{"compound": "chalcopyrite AgAlS2", "method": "HSE06 with spin-orbit coupling where it matters, at 300 K", "n-type DOS effective mass md* at the HSE06 level [m₀]": 0.24}
{"compound": "Cu2PSe4", "space_group": "I-42m", "method": "G0W0 from r²SCAN", "G0W0 electron lifetime at 2 eV [fs]": 6.1, "electron inelastic mean free path λ at 2 eV in the G0W0 approximation [nm]": 1.1, "electron inelastic mean free path λ at 5 eV in the G0W0 approximation [nm]": 1.2, "τh at 2 eV (G₀W₀) [fs]": 1.1, "inelastic scattering length of holes at 2 eV in the G0W0 approximation [nm]": 0.099}
{"compound": "Sr2Mn2O5", "space_group": "Pbam", "method": "harmonic phonons (r²SCAN+U, with PBEsol+U's Born charges)", "lowest q = 0 optical phonon wavenumber at the r2SCAN+U level (negative for an unstable mode) [cm-1]": 86, "highest zone-centre mode frequency from r²SCAN+U, neglecting LO–TO splitting [cm-1]": 646, "min ωph(q) over cell-doubling q (r2SCAN+U, < 0 if imaginary) [cm-1]": 56, "frequency of the most unstable phonon mode from r²SCAN+U (negative, or 0 if all modes are stable) [cm-1]": 0, "phonon ω_max (r2SCAN+U) [cm-1]": 732, "average vibrational frequency from r2SCAN with a Hubbard U correction [cm-1]": 312}
{"compound": "AgGaCr4S8", "space_group": "F-43m", "method": "r²SCAN", "net spin moment [μB per atom]": 0.00}
{"compound": "NbO", "space_group": "Pm-3m", "method": "anisotropic Eliashberg theory in PBEsol", "Tc (aniso. Eliashberg) [K]": 1.8, "measured": "superconducting temperature = 1.25 K (NaCl type, highest for the substance)"}
{"compound": "YPt2Sn", "space_group": "P63/mmc", "system": "wavelength: 555, thickness: 200", "method": "GGA-PBEsol", "colour coordinate b*": 3, "C*ab": 9, "solar-weighted absorptance of a planar surface [%]": 44, "T_vis (daylight, 200 nm thick film) [%]": 0.00, "energy width of the hyperbolic regime [eV]": 0.00, "polarization contrast in reflectance at 555 nm [points]": 2}
{"compound": "sulvanite Cu3NbSe4", "space_group": "P-43m", "method": "HSEsol", "remark": "without LO-TO splitting", "maximum zone-center phonon frequency (no LO-TO splitting) [cm-1]": 329}
{"compound": "NiV2O4(SO3)2", "space_group": "P-1", "method": "r²SCAN+DMFT at 600 K with no U on the anions", "photon energy at α = 5 × 10⁴ cm⁻¹ for an insulator in DMFT [eV]": 2.0, "optical absorption coefficient α at λ = 633 nm (DMFT) [per μm]": 0.0, "reflectivity at 633 nm (DMFT) [%]": 21, "paramagnetic-phase gap from DMFT optics [eV]": 2.0}
{"compound": "BaLaGa3O7", "space_group": "Cmm2", "method": "phonons at Γ and the response to a field (r²SCAN)", "static dielectric constant εs (AMSET input)": 11.7, "effective polar optical phonon energy ħω_po [meV]": 50}
{"compound": "Cd5SeS4", "space_group": "R3m", "method": "AMSET without the carriers' screening of phonons (r²SCAN's bands fitted to HSE06's, with spin-orbit coupling)", "POP share of the total electron scattering rate at 600 K (pure crystal) [%]": 95, "AMSET peak σS² along the most favourable axis divided by σS² along the least favourable axis at equal n-type doping and 600 K": 1.0, "AMSET-calculated best-axis power factor (PF) at 600 K, maximized over electron concentration [μW/(cm K²)]": 3.6, "AMSET n-type conductivity at 600 K for n = 10¹⁹ cm⁻³ [S/cm]": 117, "μn from AMSET at 600 K and 10¹⁹ electrons/cm³ [cm2/V·s]": 73}
{"compound": "monoclinic HfO2", "space_group": "P21/c", "method": "HSE", "aa component of the lattice thermal conductivity tensor at 300 K (phonon Boltzmann equation, DFT-HSE06) [W m⁻¹ K⁻¹]": 12.32, "κ_lat along the b axis at 300 K from the phonon Boltzmann equation in HSE06 [W m⁻¹ K⁻¹]": 12.73, "κL,c (300 K, BTE, HSE06) [W m⁻¹ K⁻¹]": 10.58, "κ-weighted median phonon MFP (HSE06, BTE, 300 K) [nm]": 38.3, "average isotopically pure lattice thermal conductivity at 300 K (BTE, HSE06) [W m⁻¹ K⁻¹]": 12.00, "τ_4ph⁻¹/τ_tot⁻¹ for heat-carrying phonons at T = 300 K (HSE06, Boltzmann equation) [%]": 3.3, "measured": "thermal conductivity = 1.14 W/(m K) (monoclinic)"}
{"compound": "LiSrAs", "space_group": "Pnma", "method": "vdW-DF-cx", "V/N [Å3/atom]": 22.8, "measured": "volume = 23.13 Å³/atom (295 K, diffraction)"}